Simulation summary

1. AgGaTe2 in I-42d: r²SCAN0 V/N 30.3 Å³ per atom; vs observed: volume 29.51 Å³/atom (diffraction)
2. scandium sesquisulfide in R-3c, (10-10) surface, film thickness 5.5 Å: DFT (r2SCAN) ionization potential 6.99 eV
3. Nb2Te3 in P2_1/m, neutral tellurium monovacancy (V_Te) (5-fold site), 30-atom cell, Te-rich growth conditions: mBEEF (remark: doubtful: it includes the strain energy of another functional's geometry) formation enthalpy 2.50 eV
4. KHg2AlS4 in I222: hybrid DFT (HSE06) average electron effective mass 0.30 m_0
5. Hf2Zr3CrN6 in P-3m1, scandium at the zirconium position (Sc_Zr) (site 2 of 2), 1 out of 9: DFT (r2SCAN) D(E) averaged from about 0.4 eV below to about 0.4 eV above EF 0.257 states/eV per atom, spin polarization near EF -17.80 %, largest local magnetic moment (spin contribution) 2.247 μB
6. BaYAgSe3 in Cmcm, (110) surface, 12.1 Å film: DFT-PBEsol ionization potential 4.75 eV
7. W2MoVS8 in Imm2: DFT (LDA) (remark: doubtful) D(E) averaged from about 0.4 eV below to about 0.4 eV above EF 0.280 states/eV per atom
8. SrCuAs in P6_3/mmc, lead at the copper position (Pb_Cu), 1 out of 8: DFT (LDA) (remark: doubtful: it includes the strain energy of another functional's geometry) substitutional energy 1.69 eV
9. HfZr3Ni4Ga2Sb2 in C2: hybrid DFT (HSE06) V/N 17.8 Å³ per atom
10. Ti6CrMnIr4 in Amm2: PET-OMat-S (machine-learned potential) V/N 14.5 Å³ per atom
11. TiSnSSe3 in Pm: rev-vdW-DF2 enthalpy of formation -0.75 eV/atom
12. SnPt3S4Se4 in P3m1, neutral sulfur on the platinum site (S_Pt) (site 2 of 3), periodic cell with 48 atoms: r²SCAN+D3(BJ) average outward displacement of the defect's nearest neighbors 0.068 angstrom, maximum displacement of a host atom from its unrelaxed position 0.085 angstrom